Simulation summary

Q: What does PBEsol give for orthorhombic In2GaP2As (No. 44)?
A: The volume is 24.4 Å³/atom.

Task: estimate the r2SCAN+D3(BJ) result for tetragonal MgSn5O6 (No. 99) (+2% (001) biaxial strain).
Answer: volume 17.7 Å³/atom

Task: estimate the PET-OMat-S (machine-learned potential) result for Y4PdAl3 (Pmm2).
Answer: volume 24.2 Å³/atom

Task: estimate the r2SCAN+SOC result for orthorhombic Ta2TiMoSi4 (No. 25) (under uniaxial strain of -1% in the [010] direction).
Answer: volume 15.3 Å³/atom

Experimentally, LaCoGe (P4/nmm) has a volume of 20.60 Å³/atom (diffraction).
Task: estimate the r²SCAN result for tetragonal LaCoGe (No. 109).
Answer: volume 20.9 Å³/atom

Task: estimate the r²SCAN result for Nb4WMo3 (P4/mmm).
Answer: volume 16.7 Å³/atom

Q: What does r²SCAN give for cubic TaZn7 (No. 225) (under uniaxial strain of -1.5% in the [111] direction)?
A: The volume is 14.7 Å³/atom.

Q: What does HSE06 give for hexagonal Fe4ZnGaN2 (No. 187) (remark: doubtful: the cell isn't fully relaxed)?
A: The volume is 11.3 Å³/atom.

In the lab, NiSc (Pm-3m) shows a volume of 15.94 Å³/atom (diffraction).
Q: What does r²SCAN give for cubic NiSc (No. 221)?
A: The volume is 15.6 Å³/atom.

Task: estimate the HSE06 result for monoclinic Fe3Pt2Ni (No. 12) (at 9 gigapascals).
Answer: volume 13.0 Å³/atom

Q: What does MACE-MPA-0 (machine-learned potential) give for orthorhombic BaBi2O4 (No. 63)?
A: The volume is 18.0 Å³/atom.

Task: estimate the HSE06+D3(BJ) result for hexagonal OsO2F4 (No. 169) (+0.5% (0001) biaxial strain).
Answer: volume 14.5 Å³/atom

Task: estimate the PBEsol result for bismuth iridate pyrochlore (under uniaxial strain of -1.6% in the [111] direction).
Answer: volume 12.4 Å³/atom

Task: estimate the r²SCAN result for Li4SnSiS6 (Cm).
Answer: volume 20.7 Å³/atom

Experimentally, unstrained BaZn2As2 (Pnma) has a volume of 23.19 Å³/atom (diffraction).
Q: What does revTPSS give for trigonal BaZn2As2 (No. 164) (+2% (0001) biaxial strain)?
A: The volume is 24.3 Å³/atom.

Task: estimate the r2SCAN+D3(BJ) result for orthorhombic C2Cl4N3Sb (No. 63).
Answer: volume 20.4 Å³/atom